Calculated properties

HSE06 run on GaSc₅N₆ (P6̄m2, No. 187) finished: calculated smallest valence-to-conduction band gap at the same k-point = 2.623 eV
GW (G0W0 from PBE) run on ZnO (F-43m) finished: calculated VBM–CBM gap = 1.74 eV; vs experimental value: band gap = 3.27 eV (zinc blende)
PBEsol run on ordered Hf₀.₅Zr₀.₅O₂ (P4̄m2, No. 115), strained +2.4% in shear between [001] and [110] finished: mean NN distance = 2.064 Å, shortest Hf–neighbor distance in the first coordination shell = 2.058 Å, maximum first-shell Hf–neighbour separation r_max = 2.065 Å
PBEsol run on CsAgCl₂ (P3̄m1, No. 164) finished: volume = 28.1 Å^3/atom; vs experimental value: CsAgCl2 (Cmcm): volume = 29.84 Å³/atom (diffraction)
HSE06 run on Cd3MnS4 (Pmm2) finished: magnetic moment per atom = 0.00 μ_B/atom
GW (G0W0 from PBE) run on HfSSe (P3m1), +1.5% uniaxial strain along [1-100] finished: calculated VBM–CBM gap = 1.29 eV
PBE run on Ti5C2N3 (R-3m) finished: electronic density of states near the Fermi level (within about 0.2 eV) = 0.337 states/eV per atom
PBE run on alpha-MnS (Fm-3m) (remark: not the ground state) finished: volume = 16.5 Å^3/atom; vs experimental value: volume = 17.82 Å³/atom (diffraction)
PBEsol run on Sr₂ZrTiO₆ (Amm2, No. 38) finished: formation enthalpy = -3.31 eV/atom
rev-vdW-DF2 run on Mo3SnS8 (Pmm2) finished: volume = 19.1 Å^3/atom
PBEsol run on Au4GaPb (R3), at 3 GPa finished: volume = 18.9 Å^3/atom
PBE run on LiCoO₂ (P6₃mc, No. 186) finished: formation enthalpy = -1.48 eV/atom; vs experimental value: LiCoO2 (R-3m): formation enthalpy = -678.1 kJ/mol, or -1.757 eV/atom (powder, 298 K, high-temperature oxide melt drop solution calorimetry)
PBEsol run on PdNiSi4 (R-3m) finished: volume = 14.5 Å^3/atom
PBE run on Rb₂FCl (Pma2, No. 28), uniaxially strained by -0.5% along [100] finished: calculated smallest valence-to-conduction band gap at the same k-point = 4.719 eV
PET-OMat-S (machine-learned potential) run on CdF2, sheet, +0.8% uniaxial strain along a shortest lattice vector (remark: without LO-TO splitting) finished: highest optical phonon frequency at Γ = 293 cm^-1
optB88-vdW run on Sn₂CGe (Pm, No. 6), P = 12 GPa finished: electronic density of states near the Fermi level (within about 0.2 eV) = 0.380 states/eV per atom
SevenNet-l3i5 (machine-learned potential) run on CoZnO2 (R-3m), started as R-3m finished: volume = 10.1 Å^3/atom
PBEsol run on InAlO₃ (R3c, No. 161), +1% equibiaxial strain in (112̄0) finished: volume = 10.4 Å^3/atom
PBE run on ordered Ge₂.₅Sn₀.₅N₄ (Pm, No. 6), -1% equibiaxial strain in (100) finished: maximum first-shell Sn–neighbour separation r_max = 2.043 Å, perpendicular strain ε_⊥ along the (100) normal = 0.784 %
LDA run on Ba₂AgAuBi₂ (P6̄m2, No. 187) (remark: without LO-TO splitting) finished: highest optical phonon frequency at Γ = 138 cm^-1
PBEsol run on Al₂Cu (P3̄m1, No. 164), ε_biax = +4.5% in the (112̄0) plane, all other strains zero finished: electronic density of states near the Fermi level (within about 0.2 eV) = 0.264 states/eV per atom, avg. Fermi velocity v_F = 10.31 10⁵ m/s, strain energy = 41.49 meV/atom, average in-plane stress (tensile positive) = 9.266 GPa
rigid-ion Morse (force field) run on Ba₂TiZrO₆ (P4/mmm, No. 123), uniaxially strained by +2% along [100], zero transverse strain finished: strain energy = 5.071 meV/atom, applied uniaxial stress (σ > 0 for tension) = 5.795 GPa
PBEsol run on NaCuZnO₂ (I4mm, No. 107), P = 7.5 GPa finished: electronic density of states near the Fermi level (within about 0.2 eV) = 0.147 states/eV per atom
PBEsol run on HfZr3O8 (P-42m) finished: K_0 = 195 GPa
PET-OMAD-S (machine-learned potential) run on CuAu-ordered In₀.₅Ga₀.₅Sb finished: volume = 31.5 Å^3/atom
PBE run on Y₃TaO₇ (Cmmm, No. 65) finished: calculated smallest valence-to-conduction band gap at the same k-point = 3.426 eV
PBE+U run on SrGd₂Rh₈B₆ (Fmmm, No. 69) finished: maximum atom-resolved spin moment = 6.930 Bohr magnetons
r²SCAN run on ZrTa₄C₅ (R3̄m, No. 166), uniaxially strained by +2.4% along [0001] finished: volume = 11.6 Å^3/atom
LDA run on CsCdAs₃O₆ (R3, No. 146) (remark: doubtful) finished: directional harmonic mean hole mass ⟨1/m_h*⟩⁻¹ = 1.061 m_e
HSE06+D3(BJ)-ATM run on monoclinic ZrO2 (P21/c) finished: calculated smallest valence-to-conduction band gap at the same k-point = 5.239 eV; vs experimental value: smallest direct gap = 5.3 eV (monoclinic, electron energy loss spectroscopy)
HSE06 run on baddeleyite-type TiO2 (P21/c), +2% biaxial strain in the (100) plane finished: calculated VBM–CBM gap = 3.59 eV; vs experimental value: unstrained TiO2 (anatase, I41/amd): band gap = 3.2 eV
rev-vdW-DF2 run on Sn₂Ge₂SSe₃ (Pm, No. 6), strained +3.6% in shear between [010] and [001] finished: mean NN distance = 2.637 Å, shortest Se–neighbor distance in the first coordination shell = 2.575 Å, maximum first-shell Se–neighbour separation r_max = 2.804 Å